Simulation summary

At the r2SCAN+rVV10 level, CdHg2Zn2Se5 (Imm2) shows a formation energy of -0.55 eV/atom.

At the DFT-r2SCAN level, the (110) face of Co3Cu (P4/mmm, no. 123) (film thickness 8.7 Å) shows a work function of 4.45 eV.

According to optPBE-vdW, Hf3RhCo2 (Cmmm, no. 65) has a calculated band gap of 0.00 eV.

At the MVS level, the (110) face of Pb3Sn2Se2Te3 (C2/m, no. 12) (film thickness 8.3 Å) shows an ionization energy of 4.76 eV.

At the mTASK level, a neutral Ga vacancy (V_{Ga}) (site 1 of 3) in Ga3Al2N2P3 (Cm, no. 8) (supercell of 30 atoms) shows a net spin moment of the cell of 1 μB and a largest spin moment on one atom of 0.356 μB.

At the SCAN+rVV10 level, an ultrathin sheet of ordered In0.5Ga0.5Se (C2/m, no. 12) (number of layers: 1) shows an ionization energy of 6.01 eV.

At the SevenNet-0 (machine-learned potential) level, the (010) face of Zn2HfO4 (Pbam, no. 55) (film thickness 4.8 Å) shows a surface energy of 0.38 J/m2.

At the DFT-PBEsol level, the (100) face of Ru3Al2B2 (Cmmm, no. 65) (film thickness 7.6 Å) shows a surface energy of 2.95 J/m2.

According to DFT-PBEsol, the (11-20) face of CaAg2S2 (P-3m1, no. 164) (film thickness 6.2 Å) has an ionization energy of 4.67 eV.

According to DFT (LDA), the (11-20) face of Ru3RhPt2 (P3m1, no. 156) (film thickness 8.1 Å) (remark: doubtful: it includes the strain energy of another functional's geometry) has a surface energy of 3.29 J/m2.

At the PET-OMAD-S (machine-learned potential) level, CaY2Se4 (Imma) shows a shear modulus (Hill average) of 28.00 GPa, a Young's modulus (Hill average) of 68.68 GPa, a Poisson's ratio (Hill average) of 0.226, a longitudinal speed of sound in a polycrystal of 4.128 km/s, a transverse speed of sound in a polycrystal of 2.455 km/s and an elastic Debye temperature of 268.9 K.

At the HSE06+D3 level, an ultrathin sheet of HRhS2 (Pmn21, no. 31) (3 monolayers) shows a height between the outermost atoms of 21.79 Å and a mean spacing of the layers of 7.845 Å.

According to DFT-HSE06, the (010) surface of V9Cu (Cmmm) (5.9 Å film) has a calculated band gap of 0.00 eV.

According to DFT-r2SCAN, Mn substituting for Ta in Ta3Ir (Pm-3n) (1 in 24) has a density of states within about 0.4 eV of the Fermi level of 0.528 states/eV per atom, a spin polarisation near the Fermi level of 8.58 %, a net spin moment of the cell of 2.107 μB and a largest spin moment on one atom of 3.011 μB.

According to DFT-PBEsol, Fe4CoGa2 (R-3m, no. 166) has a volume of 11.4 Å³/atom.

At the DFT-PBEsol level, RbCr5S8 (C2/m, no. 12) shows a lattice constant a of 17.73 Å, a lattice constant b of 3.450 Å, a lattice constant c of 8.572 Å, a density of 3.947 g/cm³, a mean distance to the nearest neighbour of 2.409 Å and a β of the conventional cell of 105.0 °. As measured, it has a = 17.835, b = 3.452, c = 8.654 Å (diffraction, on the paper's own axes).

At the DFT-r2SCAN level, a substitutional Ir impurity at the Co site (Ir_{Co}) in TaCo2Al (Fm-3m, no. 225) (sublattice concentration 1/16) shows a lattice constant a of 5.948 Å, a mean distance from the doped site to its 8 nearest neighbours of 2.626 Å and a change in volume per atom of 1.349 %.

According to DFT-PBEsol, Rb2PbSnGeSe4 (Cm) (remark: doubtful) has a mean electron effective mass of 0.44 m_e.

According to r2SCAN+rVV10, the (11-20) face of MgZr2N (R3m, no. 160) (film thickness 9.8 Å) has a work function of 3.20 eV.

According to DFT-PBEsol, a substitutional Sr impurity at the Mg site (Sr_{Mg}) in MgB4 (Pnma, no. 62) (sublattice concentration 1/8) has a substitution energy of 0.15 eV.

At the r2SCAN+rVV10 level, Ta2SnTe6 (C2/m) shows a calculated band gap of 0.00 eV.

At the DFT-r2SCAN level, the (10-11) face of D019 WIr3 (film thickness 6.4 Å) shows a mean distance to the nearest neighbour of 2.613 Å, a distance between the film's outermost nuclei of 5.681 Å and a shortest distance between two atoms of 2.589 Å.

According to vdW-DF-cx, Sc2LiAgHf2Se8 (Imm2, no. 44) (remark: doubtful: it includes the strain energy of another functional's geometry) has a formation energy of -1.33 eV/atom.

According to vdW-DF-cx, Zr substituting for Cr in C11b Cr2Al (I4/mmm) (1 in 18) (remark: doubtful: it includes the strain energy of another functional's geometry) has a substitution energy of 1.37 eV.